DFT (PBEsol) gives WIrO$_{4}$ (P-42$_{1}$m) a calculated E$_{gap}$ of 0.00 eV.
DFT-LDA gives r-BN (R3m) a calculated E$_{gap}$ of 3.91 eV. When it is measured, the optical gap is 5.95 eV (3-layer polytype, 8 K, micro-photoluminescence).
HSE06@PBE gives the ordered Sr$_{0.25}$Ca$_{0.75}$O(010) surface (C2/m) (6.9 Å film) a calculated E$_{gap}$ of 3.53 eV.
HSE06@PBE predicts that the HInO$_{2}$(100) surface (Pmn2$_{1}$) (8.2 Å film) has a calculated E$_{gap}$ of 3.19 eV. Experimentally, HInO2 (Pmn21) has an optical gap of 3.7 eV (at an unstated temperature, by diffuse reflectance, on a powder).
RPBE gives Ni$_{3}$RuSi$_{8}$ (Pm-3m) a calculated E$_{gap}$ of 0.00 eV.
DFT (PBE) gives the L21 Ni$_{2}$MgSn(110) surface (8.6 Å film) a calculated E$_{gap}$ of 0.00 eV.
PBE0 gives AcOBr (P4/nmm) a calculated E$_{gap}$ of 6.20 eV.
DFT (PBE) gives the (001) surface of HfZrO4 (P21/c) (10.8 Å film) a calculated E$_{gap}$ of 3.53 eV.
r2SCAN+rVV10 predicts that a sheet of PbO (P4/nmm) (2 layers) has a calculated E$_{gap}$ of 2.32 eV. Measurements on bulk PbO (tetragonal alpha-PbO, P4/nmm) find a band gap of 1.9 eV (optical measurement).
r2SCAN+D3(BJ) predicts that AlGa$_{3}$As$_{2}$P$_{2}$ (Cmm2) has a calculated E$_{gap}$ of 1.62 eV.
DFT-LDA predicts that ordered ZnSe$_{0.75}$S$_{0.25}$ (Cm) has a calculated E$_{gap}$ of 1.36 eV.
DFT (PBEsol) gives the ferroelectric orthorhombic HfO$_{2}$(100) surface (7.8 Å film) a calculated E$_{gap}$ of 4.12 eV. In experiments on bulk HfO2 (monoclinic, P21/c), the band gap is 5.7 eV.
DFT (PBE) gives the AgCuNiSn(110) surface (F-43m) (4.4 Å film) a calculated E$_{gap}$ of 0.00 eV.
HSE06@PBE gives an atomically thin sheet of Sb$_{2}$SeTe$_{2}$ (R3m) (1 layer) a calculated E$_{gap}$ of 1.18 eV. In the lab, bulk Sb2SeTe2 (R-3m) shows a band gap of 0.34 eV (296 K, optical transmission).
DFT (PBE) predicts that SnO$_{2}$ (P3$_{2}$21) has a calculated E$_{gap}$ of 1.53 eV. In the lab, SnO2 (tetragonal) shows a band gap of 3.6 eV (bulk value).
HSE06@PBE predicts that GeC (P6$_{3}$/mmc) has a calculated E$_{gap}$ of 0.99 eV.